DFT results

We ran r²SCAN with independent particles and HSE06's gap, at long wavelengths on CuSi2P3 (space group #9) (gap: HSE06, wavelength: 589, thickness: 500) and found that its zero-frequency IPA refractive index n(0) is 3.41 and its zero-frequency birefringence at the independent-particle level is 0.108.
We ran r²SCAN+rVV10 with independent particles and HSE06's gap, at long wavelengths on Cd13Sb10 (space group #2) (gap: HSE06, wavelength: 589, thickness: 500) and found that its zero-frequency IPA refractive index n(0) is 4.73 and its zero-frequency birefringence at the independent-particle level is 0.344.
We ran r²SCAN+rVV10 with independent particles and HSE06's gap, at long wavelengths on chalcopyrite CdSiAs2 (space group I-42d) (gap: HSE06, wavelength: 589, thickness: 500) and found that its zero-frequency IPA refractive index n(0) is 3.27 and its zero-frequency birefringence at the independent-particle level is 0.025.
When Cs2TiS3 (space group #63) (gap: HSE06, wavelength: 589, thickness: 500) is calculated with r²SCAN+rVV10 with independent particles and HSE06's gap, at long wavelengths, the zero-frequency IPA refractive index n(0) is 2.23 and the zero-frequency birefringence at the independent-particle level is 0.250.
We ran r²SCAN with independent particles and G0W0's gap, at long wavelengths on YTh2SiN5 (space group #130) (gap: G0W0, wavelength: 589, thickness: 500) and found that its zero-frequency IPA refractive index n(0) is 2.60 and its zero-frequency birefringence at the independent-particle level is 0.039.
We ran r²SCAN+rVV10 with independent particles and G0W0's gap, at long wavelengths on orthorhombic SrSnO3 (space group Pnma) (gap: G0W0, wavelength: 589, thickness: 500) and found that its zero-frequency IPA refractive index n(0) is 1.89 and its zero-frequency birefringence at the independent-particle level is 0.011.
We ran r²SCAN+rVV10 with independent particles and HSE06's gap, at long wavelengths on rubidium tetrabromoaurate (space group #14) (gap: HSE06, wavelength: 589, thickness: 500) and found that its zero-frequency IPA refractive index n(0) is 2.15 and its zero-frequency birefringence at the independent-particle level is 0.261. In the lab, RbAuBr4 (phase not stated) shows a refractive index of 2.16 (at 589 nm, greatest principal value).
When KSbSe2 (space group #15) (gap: HSE06, wavelength: 589, thickness: 500) is calculated with r²SCAN+rVV10 with independent particles and HSE06's gap, at long wavelengths, the zero-frequency IPA refractive index n(0) is 2.62 and the zero-frequency birefringence at the independent-particle level is 0.683.
We ran r²SCAN+rVV10 with independent particles and HSE06's gap, at long wavelengths on Ba2BiH (space group #129) (gap: HSE06, wavelength: 589, thickness: 500) and found that its zero-frequency IPA refractive index n(0) is 2.99 and its zero-frequency birefringence at the independent-particle level is 0.029.
When magnesium indium selenide (space group #227) (gap: G0W0, wavelength: 589, thickness: 500) is calculated with r²SCAN+rVV10 with independent particles and G0W0's gap, at long wavelengths, the zero-frequency IPA refractive index n(0) is 2.58 and the zero-frequency birefringence at the independent-particle level is 0.000.
We ran r²SCAN+rVV10 with independent particles and HSE06's gap, at long wavelengths on thallium bismuth selenide (space group #166) (gap: HSE06, wavelength: 589, thickness: 500) and found that its zero-frequency IPA refractive index n(0) is 4.08 and its zero-frequency birefringence at the independent-particle level is 0.087.
When K2NiI6 (space group P4/mnc) (gap: HSE06, wavelength: 589, thickness: 500) is calculated with r²SCAN+rVV10 with independent particles and HSE06's gap, at long wavelengths, the zero-frequency IPA refractive index n(0) is 3.50 and the zero-frequency birefringence at the independent-particle level is 0.746.
We ran r²SCAN+rVV10 with independent particles and HSE06's gap, at long wavelengths on CdAs2 (space group Pna21) (gap: HSE06, wavelength: 589, thickness: 500) and found that its zero-frequency IPA refractive index n(0) is 3.18 and its zero-frequency birefringence at the independent-particle level is 0.094. Experiment gives CdAs2 (I4122) a size of the birefringence of 0.3 (at 10000 nm, optically positive, infrared dispersion of the refractive indices).
When Ba2ZnAs2 (space group #72) (gap: G0W0, wavelength: 589, thickness: 500) is calculated with r²SCAN with independent particles and G0W0's gap, at long wavelengths, the zero-frequency IPA refractive index n(0) is 2.95 and the zero-frequency birefringence at the independent-particle level is 0.198.
When spinel Y2CdSe4 (space group Fd-3m) (gap: G0W0, wavelength: 589, thickness: 500) is calculated with r²SCAN+rVV10 with independent particles and G0W0's gap, at long wavelengths, the zero-frequency IPA refractive index n(0) is 2.41 and the zero-frequency birefringence at the independent-particle level is 0.000.
We ran r²SCAN with independent particles and HSE06's gap, at long wavelengths on LuYO3 (space group Cm) (gap: HSE06, wavelength: 589, thickness: 500) and found that its zero-frequency IPA refractive index n(0) is 1.96 and its zero-frequency birefringence at the independent-particle level is 0.043.